Calculated properties

Compound & Space group & System & Method & Remark & Result & experiment \\
\hline
LaH2I & P-3m1 & shear strain of +5.4% between the [11-20] and [0001] directions & r2SCAN+D3(BJ) & without LO-TO splitting & top zone-centre optical mode 1054 1/cm & - \\
Cs2Pb2Br3Cl3 & Cm & - & HSE & - & calculated electronic band gap 3.89 eV & CsPbBr1.5Cl1.5 (alloy, Pnma): band gap = 2.72 eV \\
Mg2HgZn2Te5 & R3m & shear strain of +4.5% between the [0001] and [11-20] directions & DD-r2SCANH & - & calculated E_g^dir 1.729 eV & - \\
VCoSi & F-43m & (001) biaxial strain, ε = +1.6% & GGA-PBEsol & - & min. optical phonon freq. at Γ (imag. as negative) 290.6 1/cm; orientation-averaged phonon thermal conductivity at room temperature 50.87 W/m·K; basal-plane (⊥ c) lattice thermal conductivity at room temperature 49.45 W/m·K; κ_L,c(300 K) 53.72 W/m·K; orientation-averaged phonon thermal conductivity at room temperature for isotopically pure material 51.61 W/m·K & - \\
pyrite-type magnesium dioxide & - & [001] axis strained uniaxially by -1.5% & WC & - & min. optical phonon freq. at Γ (imag. as negative) 211.1 1/cm & - \\
MgZn2O3 & Cc & - & HSE06+BSE & - & BSE refractive index at 589 nm 2.048 & - \\
K3Ag3P2 & R-3m & on the lattice of K3Ag3As2 & r²SCAN & - & avg. NN distance r_NN 2.859 Å; ⟨d_NN⟩ (P site, 3-fold coordination) 2.471 Å & - \\
SrNi3Si2 & P6/mmm & - & GGA-PBEsol & - & ΔE_f -0.54 eV atom⁻¹ & - \\